DFT results

Task: estimate the vdW-DF result for ScAlN2 (C2/m) (remark: doubtful: it includes the strain energy of another functional's geometry).
Answer: formation energy per atom -1.73 eV/atom

Task: estimate the PBE+U result for gadolinium titanium oxysulfide (No. 139).
Answer: highest spin magnetic moment among all atomic sites 6.860 Bohr magnetons

Task: estimate the PBE+U result for Fe<sub>2</sub>RbCsF<sub>8</sub> (No. 129).
Answer: formation energy per atom -2.86 eV/atom

Q: What does LDA give for Pb<sub>4</sub>S<sub>2</sub>SeTe (No. 6) (under biaxial strain of +0.75% in the (100) plane)?
A: The elastic strain energy is 0.700 meV atom⁻¹ and the average in-plane stress (σ<sub>xx</sub> + σ<sub>yy</sub>)/2 (tensile > 0) is 0.527 GPa.

Q: What does r2SCAN+D3(BJ)-ATM give for cesium hexabromoselenate (No. 225)?
A: The lowest q = 0 optical phonon frequency ν<sub>opt</sub> (minus sign if imaginary) is 42.06 cm^-1, the one-third of the trace of the high-frequency dielectric tensor is 4.106, the directionally averaged long-wavelength refractive index is 2.026 and the Δn (n<sub>e</sub> − n<sub>o</sub>) is 0.000.

Q: What does PET-OMAD-S (machine-learned potential) give for NbMoN2 (P-6m2) (remark: without LO-TO splitting)?
A: The maximum zone-center phonon frequency (no LO-TO splitting) is 596 cm^-1.

Q: What does r2SCAN give for FeNa<sub>4</sub>O<sub>3</sub> (No. 9) (-1% uniaxial strain parallel to [001])?
A: The highest spin magnetic moment among all atomic sites is 3.488 Bohr magnetons, the elastic strain energy is 0.289 meV atom⁻¹ and the uniaxial stress σ (positive in tension) is -0.620 GPa.

Q: What does PBE+D3(BJ) give for HfPtS2Se2 (P2/m)?
A: The theoretical VBM–CBM gap is 0.45 eV.

Q: What does GFN1-xTB (tight binding) give for ordered Sn<sub>0.25</sub>Si<sub>0.75</sub> (No. 42) (+2% uniaxial strain parallel to [001])?
A: The lowest q = 0 optical phonon frequency ν<sub>opt</sub> (minus sign if imaginary) is 77.59 cm^-1.

Task: estimate the vdW-DF-C09 result for CrLi<sub>2</sub>F<sub>6</sub> (No. 136) (+1% uniaxial strain parallel to [001]).
Answer: highest spin magnetic moment among all atomic sites 1.837 Bohr magnetons

Task: estimate the r2SCAN+D3(BJ)-ATM result for Ti<sub>2</sub>SnBa<sub>3</sub>O<sub>9</sub> (No. 123) (under biaxial strain of +0.5% in the (100) plane).
Answer: V/N 13.2 A^3/atom

Task: estimate the SevenNet-l3i5 (machine-learned potential) result for Al<sub>4</sub>CuNi<sub>3</sub> (No. 166).
Answer: V/N 12.3 A^3/atom

Task: estimate the r2SCAN result for WTeO<sub>6</sub> (No. 4).
Answer: m<sub>h</sub>* (harmonic average over directions) 1.362 m_0

Q: What does SevenNet-l3i5 (machine-learned potential) give for lithium bismuthate (No. 167)?
A: The incompressibility is 96 GPa.

Task: estimate the r2SCAN+D4 result for demicheleite-(Br) (bismuth sulfide bromide) (under biaxial strain of -2% in the (010) plane).
Answer: m<sub>h</sub>* (harmonic average over directions) 0.969 m_0

Task: estimate the LDA result for Ag<sub>3</sub>In<sub>2</sub>Ge<sub>2</sub> (No. 12) (remark: doubtful: it relaxed to a cell whose proportions differ from the given one's by over 8%).
Answer: theoretical VBM–CBM gap 0.00 eV

Q: What does PET-OMAD-S (machine-learned potential) give for W<sub>2</sub>HgCdO<sub>8</sub> (No. 3)?
A: The V/N is 12.8 A^3/atom.

Task: estimate the GFN1-xTB (tight binding) result for SiC (P-6m2) (+1% uniaxial strain along [1-100]).
Answer: lowest q = 0 optical phonon frequency ν<sub>opt</sub> (minus sign if imaginary) 10.04 cm^-1

Q: What does PBEsol give for B<sub>4</sub>NPSb<sub>2</sub> (No. 160)?
A: The V/N is 13.4 A^3/atom.

Task: estimate the RPBE result for GaAuCa<sub>2</sub>O<sub>4</sub> (No. 123).
Answer: V/N 14.4 A^3/atom

Q: What does HSE06@PBE give for orthorhombic In2GaAlN4 (No. 39)?
A: The theoretical VBM–CBM gap is 1.82 eV.

Q: What does MEAM (force field) give for fluorite-type platinum dialuminide (No. 225)?
A: The lowest q = 0 optical phonon frequency ν<sub>opt</sub> (minus sign if imaginary) is 346.8 cm^-1.

Task: estimate the MACE-MPA-0 (machine-learned potential) result for Suzuki-type MgLi<sub>6</sub>Cl<sub>8</sub> (No. 225).
Answer: V/N 18.7 A^3/atom

Q: What does SevenNet-0 (machine-learned potential) give for TiSiC2 (P3m1)?
A: The lowest q = 0 optical phonon frequency ν<sub>opt</sub> (minus sign if imaginary) is 66.05 cm^-1.

Task: estimate the LDA result for O3-sodium cobalt oxide.
Answer: theoretical VBM–CBM gap 0.83 eV

Q: What does GLLB-SC give for SrAl2TiO6 (R32) (at 3 GPa) (remark: doubtful)?
A: The CBM effective mass is 3.29 m_0.

Q: What does PBE+D3(BJ) give for WMoS4 (P-6m2) (+2% biaxial strain in the (0001) plane)?
A: The a-axis length is 3.214 angstrom, the lattice parameter c is 12.02 angstrom, the mass density is 6.300 g cm⁻³, the mean distance to the closest neighbouring atom is 2.417 angstrom, the shortest bond length from W to its first coordination sphere is 2.420 angstrom and the maximum first-shell W–neighbour separation r<sub>max</sub> is 2.420 angstrom.

Task: estimate the HSE06 result for TaLiS2 (P63/mmc).
Answer: theoretical E<sub>g</sub> (direct) 1.258 eV

Q: What does revTPSS give for α-Ti (P63/mmc)?
A: The V/N is 16.9 A^3/atom.
In the lab, it shows a volume of 17.66 Å³/atom (diffraction).

Q: What does r2SCAN+rVV10 give for ScTaO4 (P21/c)?
A: The m<sub>h</sub>* (harmonic average over directions) is 1.408 m_0.

Task: estimate the PBE result for ordered TaGe<sub>0.5</sub>Sn<sub>0.5</sub> (No. 156).
Answer: mass density 10.41 g cm⁻³, mean distance to the closest neighbouring atom 2.758 angstrom, a-axis length 3.191 angstrom, lattice parameter c 10.01 angstrom and average distance from the Ta site to its first coordination shell 2.761 angstrom

Q: What does r2SCAN give for cadmium(II) fluoride (No. 136)?
A: The formation energy per atom is -2.44 eV/atom.
Measurements on CdF2 (Fm-3m) find a formation enthalpy of -700 kJ/mol (298 K, thermochemical tables).